Within HSE06+D3(BJ), the neutral point defect v_{Se} (next to 6 Sr) in rhombohedral Bi2Sr3Se6 (R-3m, rhombohedral) (33-atom supercell) (remark: doubtful: the moment doesn't fit the electron count, so bands are partly filled on this k-mesh) is found to have a theoretical widest gap near the Fermi level of 0.440 eV, a theoretical gap between filled and empty levels of 0.000 eV, a net spin moment of the cell of 0.999 μB and a largest spin moment on one atom of 0.034 μB.
In substituting for Zn in MnZnTi2O6 (R3) (1 in 4) was studied in DFT-r2SCAN (remark: doubtful: the cell may not be fully relaxed), where its theoretical widest gap near the Fermi level equals 1.591 eV and its theoretical gap between filled and empty levels equals 0.000 eV.
rhombohedral Sc2O3 (R-3c, rhombohedral) was studied in DFT-r2SCAN, where its volume equals 11.8 Å³/atom. Measurements on Sc2O3 (Ia-3) find a volume of 11.92 Å³/atom (diffraction).
Within BEEF-vdW, cubic PtW3 (Pm-3n, cubic) is found to have a density of states within about 0.4 eV of the Fermi level of 0.926 states/eV per atom.
Within DFT-r2SCAN, the point defect Au_{Mg} in tetragonal InAgMg2Se4 (I-42m, tetragonal) (25% Au substitution) is found to have a lattice constant a of 6.094 Å, a lattice constant c of 11.65 Å, a mean distance from the doped site to its 4 nearest neighbours of 2.588 Å and a change in volume per atom of -0.436 %.
Within DFT-r2SCAN, the neutral point defect v_{Ga} in orthorhombic GaIn2N3 (C2221, orthorhombic) (24-atom host supercell, chemical potentials taken from the elemental phases) is found to have a defect formation energy of 7.50 eV.
The (100) surface plane of tetragonal InPtRhHf (I-4m2, tetragonal) (4.2-Å-thick slab) was studied in DFT-PBEsol, where its density of states within about 0.2 eV of the Fermi level equals 0.425 states/eV per atom.
The (110) surface plane of orthorhombic Cu5AgNi2 (Pmm2, orthorhombic) (8.3-Å-thick slab) was studied in DFT-PBEsol, where its work function equals 4.97 eV.